Calculated properties

formula; symmetry; system; method; remark; result; lab value
C11b tungsten disilicide; -; -; r²SCAN, Reuss's bound at 300 K; -; r2SCAN Reuss-averaged bulk modulus at 300 K 225.9 GPa; bulk modulus 222 GPa
TiRhPt6BeSi; Cmmm, orthorhombic; (010)-oriented surface; r2SCAN; -; work function Φ 5.46 eV; -
NaLi2PO4; Pmn21, orthorhombic; -; r²SCAN, of the electrons alone, at long wavelengths; -; "birefringence Δn 0.008; n 1.544"; NaLi2PO4 (nalipoite, Pnma): refractive index 1.541 (single crystal, at 589 nm, greatest principal value)
D03 TaW3; -; -; Ziman's formula (on r²SCAN's electron-phonon coupling, with PBEsol's spin-orbit correction); -; temperature coefficient of the phonon-limited resistivity at 300 K (r2SCAN, with any spin-orbit correction) 0.369 % per K; -
MnTiO4; I41md, tetragonal; -; r²SCAN+U; -; bulk elastic modulus 236 GPa; -
titanium dioxide (TiO2); P321, trigonal; -; HSE06; -; "ε_inf 5.98; lowest optical phonon frequency ω_opt(Γ) 72 cm⁻¹; highest Γ-point phonon frequency including LO–TO splitting 869 cm⁻¹"; TiO2 (rutile, P42/mnm): electronic permittivity 7
BiGe2O6; P-31m, trigonal; -; r²SCAN+rVV10; -; "degree of current spin polarization (negative when minority-spin dominated) 0.00 %; rms Fermi velocity 4.11 10⁵ m/s; minimum plasma frequency over all directions 2.65 eV; ρλ figure of merit 24.1 10⁻¹⁶ Ω m²; (ρλ)_min (best transport axis) 18.7 10⁻¹⁶ Ω m²; ρλ figure of merit along the least favorable axis 28.2 10⁻¹⁶ Ω m²"; -
In2GeTe; I-42d, tetragonal; -; HSE06+D3; -; formation energy -0.15 eV per atom; -
wurtzite-derived Zn2PN3; -; temperature: 300, mass of: P, mass: 65.4; Boltzmann equation in r²SCAN, with P's mass set to 65.4; -; "orientation-averaged phonon thermal conductivity at 300 K from the Boltzmann transport equation using r²SCAN and a modified mass for one element 30.20 W m⁻¹ K⁻¹; lattice thermal conductivity along the most conductive direction at 300 K (BTE, r2SCAN, atomic mass of one element changed) 33.54 W m⁻¹ K⁻¹; lattice thermal conductivity along the least conductive direction at 300 K (BTE, r2SCAN, one element's atomic mass modified) 28.48 W m⁻¹ K⁻¹; κL,max/κL,min at 300 K (r²SCAN, BTE, mass of one element modified) 1.18; isotopically pure average lattice thermal conductivity at 300 K (r2SCAN, BTE, one element's mass changed) 31.28 W m⁻¹ K⁻¹; mean relative phonon linewidth at 300 K (BTE, r2SCAN, one element's mass changed) 1.19 %"; -
InGaVO4; R3m, rhombohedral; -; r2SCAN; -; "reflectance difference between polarizations at 633 nm 39 points; average interband ε2 from 800 to 2500 nm 4.2; ⟨σ_abs⟩/V over the 700–1350 nm band for a small sphere in H₂O 19.8 μm² per μm³; ⟨σ_abs⟩/V over the 400–700 nm band for a small sphere in H₂O 20.9 μm² per μm³"; -
NiRhO3; R-3, rhombohedral; -; r2SCAN; -; mean atomic volume 9.9 A^3/atom; -
ordered Ge0.25Si0.75; I-42d, tetragonal; (101)-oriented surface; r2SCAN; -; specific surface energy 1.50 J/m^2; -
Ti4SnTe; I4mm, tetragonal; -; r²SCAN+rVV10; -; mean atomic volume 19.0 A^3/atom; -
LaScNb6O12; P-31m, trigonal; gap: own, wavelength: 1550, thickness: 500; r²SCAN with independent particles and r²SCANh's gap, at long wavelengths; -; "index of refraction n(λ → ∞) at the independent-particle level 2.86; Δn(ω→0) in the IPA 0.815"; -
ReAl2Si; P42/mnm; -; r2SCAN; -; "mass per unit volume 6.30 g/cm³; energy relative to competing phases 168 meV/atom; atomisation energy per atom 5.08 eV per atom"; -
ScGeTe; P-3m1, trigonal; -; r2SCAN; -; formation energy -0.80 eV per atom; -
Mg3SnGe2S6; P-3m1, trigonal; -; HSE06+D3; -; mean atomic volume 18.6 A^3/atom; -
TeSe; P4/nmm, tetragonal; wavelength: 633, thickness: 10; r²SCAN, for the best-conducting or the mean polarisation; -; lowest plasmon energy for the electric field along the most conductive direction or averaged over directions 3.79 eV; -
Ca2GeSe3; Cm, monoclinic; (010)-oriented surface; r²SCAN+rVV10; -; specific surface energy 0.57 J/m^2; -
lead titanate (PbTiO3); R-3c, rhombohedral; -; r2SCAN; -; computed minimum direct band gap 1.87 eV; -
ScHfN2; P63/mmc, hexagonal; -; r2SCAN; -; mean atomic volume 11.4 A^3/atom; -
K2NaAlH2F4; I4/mmm, tetragonal; -; G0W0 with the Bethe-Salpeter equation (from r²SCAN); -; "G0W0-BSE energy of the first direct exciton 8.63 eV; computed exciton binding energy Eb accounted for in the optical band gap 1.53 eV"; -
zincblende magnesium oxide; -; -; HSE06; -; computed minimum direct band gap 5.27 eV; MgO (magnesia, Fm-3m): band gap 7.8 eV
BaZn(CO3)F2; P63/m, hexagonal; -; HSE06; -; mean atomic volume 12.8 A^3/atom; volume 12.56 Å³/atom (diffraction)
GaAlGeSiAs2; P3m1, trigonal; -; HSE06; -; "minimum direct CB1–CB2 splitting near the CBM (HSE06, up to 5 eV) 0.42 eV; limited electron density-of-states effective mass (HSE06) 1.62 m₀"; -
LaCoGe; P4/nmm, tetragonal; -; r2SCAN; -; mean atomic volume 21.2 A^3/atom; volume 20.60 Å³/atom (diffraction)
Si7C8P; F-43m, cubic; -; r²SCAN, for the best-conducting or the mean polarisation; -; lowest plasmon energy for the electric field along the most conductive direction or averaged over directions 1.48 eV; -
Ru3V2O10; P42/mnm; double counting: fixed, bands: r2scan, kelvin: 600; r²SCAN+DMFT at 600 K with a fixed double counting, paramagnetic, with an assumed rate for phonons; with mostly assumed scattering; "ρ (paramagnetic, DMFT, T = 600 K) 172 micro-ohm cm; Seebeck coefficient S of the paramagnetic phase at T = 600 K from DMFT 14 μV K⁻¹"; -
WB3As5; P63mc, hexagonal; -; HSE06; -; computed minimum direct band gap 0.73 eV; -
Bi14O14(TeO3)4Te3; Fmm2, orthorhombic; gap: G0W0, wavelength: 248, period: 100, width: 30, height: 150; Meep, on r²SCAN+rVV10 with the gap of G0W0@r²SCAN; -; "WGP ER (λ = 248 nm) 52.7 dB; transmission of the wire grid at 248 nm 40 %"; -
Cs3RbPb2Ge2; I-42d, tetragonal; -; r²SCAN+rVV10; -; computed energy band gap 0.88 eV; -
ZnMn4N5; I4/m, tetragonal; -; r2SCAN; -; formation energy -0.44 eV per atom; -